First-principles data

CaNiSi3 in I4mm
functional: DFT-r2SCAN
phonon-limited in-plane resistivity ρ_ab at 300 K: 16.10 uOhm cm
e-ph resistivity at 300 K (I ∥ c): 26.64 uOhm cm
electron-phonon interaction constant lambda: 0.409
electronic MFP λ_e (T = 300 K): 8.939 nm

CuNiSn in P42/mmc
functional: DFT-HSE06
lowest Γ-point phonon frequency excluding acoustic modes (imaginary reported as negative): 56.72 cm^-1

Sr2HgO3 in R-3m
functional: DFT-PBEsol
reciprocal of the direction-averaged inverse hole effective mass: 1.169 m_e
VRH shear modulus G: 17.24 GPa
aggregate Young's modulus Y (VRH): 48.01 GPa
C11: 102.6 GPa
C12: 44.63 GPa

K2CaZrS4 in P2/m
functional: DFT-PBEsol
transverse acoustic velocity v_T in polycrystalline form: 3.172 km s⁻¹
Debye temperature Θ_D from the average sound velocity: 362.8 K

WPd2 in Immm
functional: HSEsol
calculated E_g: 0.00 eV

ordered Cd0.4Zn0.6S0.4Se0.6 in Imm2, ε_biax = +1% in the (001) plane
functional: DFT-r2SCAN
unit-cell edge length a: 4.071 angstrom
length of lattice vector b: 4.089 angstrom
c-axis length: 28.62 angstrom
theoretical density: 5.033 g/cm3
mean distance to the closest neighbouring atom: 2.470 angstrom
shortest center-to-vertex distance in the Se coordination polyhedron: 2.463 angstrom

In2GaAl3As6 in P31m
functional: DFT-r2SCAN
remark: doubtful
average ε_∞: 9.636
n_avg (long-wavelength limit, mean over directions): 3.104

HfNbZn2 in Fm-3m
functional: DFT-HSE06
average volume per atom: 17.0 A^3/atom

MgSnP2 in I-42d, +2.4% uniaxial strain along [110]
functional: DFT-r2SCAN
strain energy: 3.256 meV atom⁻¹
σ_uniaxial (tensile > 0): 1.723 GPa

half-Heusler TiCoAs
functional: DFT-PBEsol
Poisson's ratio (Hill): 0.272
polycrystalline longitudinal sound velocity: 6.609 km s⁻¹
transverse acoustic velocity v_T in polycrystalline form: 3.699 km s⁻¹
Debye temperature Θ_D from the average sound velocity: 506.8 K

Cs6OPo2 in P-3m1
functional: r2SCAN+D3(BJ)-ATM
enthalpy of formation: -1.19 eV per atom

NbMo4 in R-3m, with the lattice vectors of VMo4
functional: DFT-r2SCAN
mean distance to the closest neighbouring atom: 2.684 angstrom
avg. NN distance at the Nb site (8 neighbors): 2.707 angstrom

CsLiMnTe2 in I-4m2, biaxially strained by +1.6% in the (001) plane, cell otherwise fixed
functional: HSEsol
remark: not the ground state
calculated E_g: 2.09 eV

ScBiO4 in P2/c
functional: DFT-r2SCAN
theoretical density: 6.971 g/cm3
mean distance to the closest neighbouring atom: 2.078 angstrom
unit-cell edge length a: 4.904 angstrom
length of lattice vector b: 5.803 angstrom
c-axis length: 5.323 angstrom
lattice parameter β (conventional cell): 91.30 deg

Ag3NbSe2Te2 in Cmm2
functional: vdW-DF3-opt1
calculated E_g^dir: 1.494 eV

SrMgSe2 in R3m, on the lattice of CaMgSe2
functional: DFT-r2SCAN
calculated E_g: 2.50 eV

MoAl5 in Amm2
functional: PBEsol+DMFT
max. long-lived d moment (PM state): 0.132 μB
maximum instantaneous local moment of a d shell: 1.735 μB
quasi-particle mass in units of the bare band mass: 1.054

Cs3TaS2Se2 in Fmm2, ε_biax = +1% in the (001) plane
functional: MACE-MPA-0 (machine-learned potential)
average volume per atom: 40.5 A^3/atom

NbRhAu in I4mm
functional: DFT-PBEsol
DOS within ~0.2 eV of E_F: 0.651 states/eV per atom
Fermi-surface average of v_F: 3.423 10⁵ m/s
ħω_p (directional average): 4.052 eV
ω_p (basal plane): 4.203 eV
c-axis unscreened plasma energy: 3.732 eV
direction-averaged ρλ: 12.96 10⁻¹⁶ Ω m²

AuCd2AlS4 in I-42m
functional: DFT-r2SCAN
remark: without LO-TO splitting
highest phonon wavenumber at q = 0 (without LO–TO splitting): 424 cm^-1

ScSb2Se2S2Br in C2/m, uniaxial strain ε = -2% along [010]
functional: r2SCAN+rVV10
calculated E_g^dir: 1.673 eV

LaGa3Al in I4mm
functional: DFT-PBEsol
incompressibility: 73 GPa

Na2TlPSe4 in I-42m, at 2 GPa
functional: DFT-HSE06
average volume per atom: 26.6 A^3/atom

NbMnRuIr in F-43m, ε_biax = +0.5% in the (111) plane
functional: HSE12s
calculated E_g: 0.00 eV

ZnGeN2 in R-3m, with the lattice vectors of ZnSiN2
functional: DSH
calculated E_g^dir: 3.387 eV
lab value: unstrained ZnGeN2 (orthorhombic, Pna21): band gap = 3.3 eV (direct)

Ca2HfS4 in I4/mmm
functional: DFT (LDA)
average volume per atom: 23.1 A^3/atom

CdAu2Sn in Fm-3m
functional: DFT-r2SCAN
theoretical density: 12.69 g/cm3
mean distance to the closest neighbouring atom: 2.983 angstrom
unit-cell edge length a: 6.890 angstrom
avg. NN distance at the Cd site (8 neighbors): 2.983 angstrom

Li2O in P42/mnm, -1.5% uniaxial strain along [100]
functional: DFT-PBEsol
remark: without LO-TO splitting
highest phonon wavenumber at q = 0 (without LO–TO splitting): 697 cm^-1
lab value: unstrained Li2O (antifluorite, Fm-3m): highest zone-centre phonon = 520 cm⁻¹ (powder, Raman spectroscopy)

LuNbS4 in I41/a
functional: DFT-r2SCAN
electron effective mass: 0.86 m_e

Ti4RuPtSi4 in C2/m
functional: DFT-r2SCAN
mean bond length at the Ru site for 4-fold coordination: 2.345 angstrom
mean bond length at the Pt site for 4-fold coordination: 2.376 angstrom

SrMg2Ti2O7 in Imm2
functional: mTASK
electron effective mass: 2.02 m_e

TeO3 in R-3c, -3% biaxial strain in the (0001) plane
functional: WC
calculated E_g: 1.55 eV
lab value: unstrained TeO3 (VF3-type rhombohedral (phase I, beta-TeO3), R-3c): band gap = 3.25 eV (powder)